Calculated properties

Co5Y (P6/mmm), -1.5% (10-10) biaxial strain, out-of-plane dimension fixed | DFT (PBE) | electronic density of states near the Fermi level (within about 0.2 eV) 1.565 states/eV per atom | spin polarisation near the Fermi level -78.21 % | largest local spin magnetic moment μ_spin 1.495 μB | strain energy Es 7.256 meV/atom | mean biaxial stress (tension positive) -5.656 GPa; vs observed: unstrained Co5Y (P6/mmm): ordered moment = 1.77 μB (for Co, polarized neutron diffraction)